{"formula": "orthorhombic boron monoselenide", "sg": "Fmm2", "case": "nanosheet, 1 monolayer", "xc": "revTPSS", "electron affinity (EA) [eV]": 3.01}
{"formula": "trigonal Mg3Y3Pt2Al", "sg": "P31m", "case": "La(Y), 1 in every 9 substituted", "xc": "DFT-r2SCAN", "density of states within about 0.4 eV of the Fermi energy [states/eV per atom]": 0.645}
{"formula": "hexagonal TiCu3", "sg": "P63/mmc", "case": "Zn(Cu), 1 in every 18 substituted", "xc": "MVS", "density of states within about 0.4 eV of the Fermi energy [states/eV per atom]": 0.843}
{"formula": "orthorhombic KLiO(010) slab", "sg": "Cmce", "case": "slab thickness = 9.5 Å", "xc": "DFT-r2SCAN", "calculated Eg [eV]": 2.17}
{"formula": "tetragonal ordered Cd0.4Zn0.6Se", "sg": "I-4m2", "xc": "DFT-r2SCAN", "average volume per atom [A^3/atom]": 25.0}
{"formula": "BaCuPS4", "sg": "I-4", "xc": "PET-OMat-S (machine-learned potential)", "lowest optical phonon frequency at Γ (imaginary shown as negative) [cm⁻¹]": 37.08}
{"formula": "monoclinic ordered In0.5Ga0.5S0.25Se0.75", "sg": "Pm", "xc": "PET-OMat-S+D3(BJ) (machine-learned potential)", "Voigt–Reuss–Hill shear modulus [GPa]": 17.27, "VRH-averaged elastic modulus E [GPa]": 43.47, "VRH Poisson's ratio": 0.258}
{"formula": "tetragonal CaMnIrGe2", "sg": "I-4m2", "xc": "PET-OMat-S (machine-learned potential)", "single-crystal elastic constant C44 [GPa]": 48.80, "VRH Poisson's ratio": 0.293}
{"formula": "cubic Ta2CrRu", "sg": "Fm-3m", "case": "Mn(Ru), 1 in every 8 substituted", "xc": "r2SCAN+rVV10", "substitution energy [eV]": 0.68}
{"formula": "monoclinic AgInSn3", "sg": "C2/m", "xc": "DFT-r2SCAN", "formation energy per atom [eV atom⁻¹]": 0.15}
{"formula": "Ir7Al", "sg": "Fm-3m", "case": "Hg substituting for Al, 1 in 4", "xc": "WC", "density of states within about 0.4 eV of the Fermi energy [states/eV per atom]": 0.816}
{"formula": "tetragonal BaAgCuSb2(100) slab", "sg": "P4/nmm", "case": "slab thickness = 7.1 Å", "xc": "r2SCAN+D3(BJ)", "density of states within about 0.2 eV of the Fermi energy [states/eV per atom]": 0.416}
{"formula": "tetragonal CrRu2Co", "sg": "P4/mmm", "case": "Ru(Cr)^0, cell size N_atoms = 32", "xc": "DFT-PBEsol", "density of states within about 0.4 eV of the Fermi energy [states/eV per atom]": 1.125, "spin polarization around the Fermi energy [%]": 11.03, "max. atomic spin moment ms [Bohr magnetons]": 0.769}
{"formula": "rhombohedral Ca2Ir3Si", "sg": "R-3m", "case": "Ir(Si)^0, cell size N_atoms = 24", "xc": "optB86b-vdW", "density of states within about 0.4 eV of the Fermi energy [states/eV per atom]": 0.664}
{"formula": "α-yttrium fluorosulfide(100) slab", "sg": "P4/nmm", "case": "slab thickness = 3.7 Å", "xc": "DFT-PBEsol", "calculated Eg [eV]": 3.14}
{"formula": "YV4Cu3O12", "sg": "Im-3", "case": "neutral O vacancy, 40-atom cell", "xc": "BEEF-vdW", "density of states within about 0.4 eV of the Fermi energy [states/eV per atom]": 0.385, "spin polarization around the Fermi energy [%]": 79.14, "total spin moment per cell [Bohr magnetons]": 5.99, "max. atomic spin moment ms [Bohr magnetons]": 1.054}
{"formula": "Nb6AlGa", "sg": "Pm-3", "case": "neutral Al vacancy, 32-atom cell", "xc": "DFT-r2SCAN", "density of states within about 0.4 eV of the Fermi energy [states/eV per atom]": 1.198}
{"formula": "rhombohedral BaMoF6(11-20) slab", "sg": "R-3m", "case": "slab thickness = 7.5 Å", "xc": "HISS", "max. atomic spin moment ms [Bohr magnetons]": 1.267}
{"formula": "orthorhombic Mn3P", "sg": "Cmcm", "xc": "r2SCAN+rVV10", "remark": "not the ground state", "calculated Eg [eV]": 0.00, "experimental value": "Mn3P (I-4): band gap = 0 eV (a metal, no gap)"}
{"formula": "alpha-tin", "sg": "Fd-3m", "case": "Ir(Sn), 1 in every 32 substituted", "xc": "OFR2", "density of states within about 0.4 eV of the Fermi energy [states/eV per atom]": 0.219}
{"formula": "monoclinic Ba2Zr3O8(110) slab", "sg": "C2/m", "case": "slab thickness = 5.7 Å", "xc": "DFT-HSE06", "calculated Eg [eV]": 4.70}
{"formula": "tetragonal barium iron niobate", "sg": "P4/mmm", "case": "v(Fe)^0, cell size N_atoms = 40", "xc": "DFT-r2SCAN", "remark": "not the ground state", "density of states within about 0.4 eV of the Fermi energy [states/eV per atom]": 0.063, "spin polarization around the Fermi energy [%]": 88.38, "total spin moment per cell [Bohr magnetons]": 12, "max. atomic spin moment ms [Bohr magnetons]": 3.571}
{"formula": "triclinic Ba2PN3", "sg": "P-1", "xc": "MACE-MPA-0+D3(BJ) (machine-learned potential)", "average volume per atom [A^3/atom]": 17.0}
{"formula": "Zn3Se2Te", "sg": "C222", "case": "neutral Se vacancy (site 1 of 3), 24-atom cell", "xc": "DFT-HSE06", "calculated largest energy gap near the Fermi level [eV]": 2.160, "calculated E_LUMO − E_HOMO [eV]": 2.160}
{"formula": "Ca2PtP", "sg": "Amm2", "case": "(010) surface, 4.3 Å film", "xc": "DFT (LDA)", "E_vac − EF [eV]": 0.89}
{"formula": "tetragonal LuCo2Ge2(100) slab", "sg": "I4/mmm", "case": "slab thickness = 7.7 Å", "xc": "HISS", "remark": "doubtful: it includes the strain energy of another functional's geometry", "E_surf [J m⁻²]": 2.27}
{"formula": "LaAgGa2Al", "sg": "I-4m2", "xc": "DFT-r2SCAN", "density of states within about 0.4 eV of the Fermi energy [states/eV per atom]": 0.275}
{"formula": "monoclinic Sr4As3PF4", "sg": "Cm", "xc": "DFT-PBEsol", "remark": "doubtful: it relaxed to a cell whose proportions differ from the given one's by over 8%", "formation energy per atom [eV atom⁻¹]": -2.35}
{"formula": "Na2InGaSe4", "sg": "I-4", "case": "(100) surface, 6.7 Å film", "xc": "DFT-HSE06", "mean distance to the closest neighbouring atom [Å]": 2.526, "distance between the top and bottom atomic planes of the slab [Å]": 5.991, "minimum distance between any two atoms [Å]": 2.308}
{"formula": "Zr3Ge2SiN8", "sg": "Imm2", "xc": "HSE03", "calculated largest energy gap near the Fermi level [eV]": 1.992, "calculated E_LUMO − E_HOMO [eV]": 1.992}
{"formula": "tetragonal ScTa2VRu4", "sg": "P4/mmm", "xc": "rMS-RPBEl", "remark": "doubtful: it includes the strain energy of another functional's geometry", "energy relative to the composition-weighted average of ScV3Ru4 and ScTa3Ru4 in their P4/mmm forms [meV per atom]": -32.52}
{"formula": "trigonal InGa5N3As3", "sg": "P3m1", "case": "C(N) (site 1 of 3), 1 in every 12 substituted", "xc": "MS1", "remark": "doubtful: it includes the strain energy of another functional's geometry", "substitution energy [eV]": 1.42}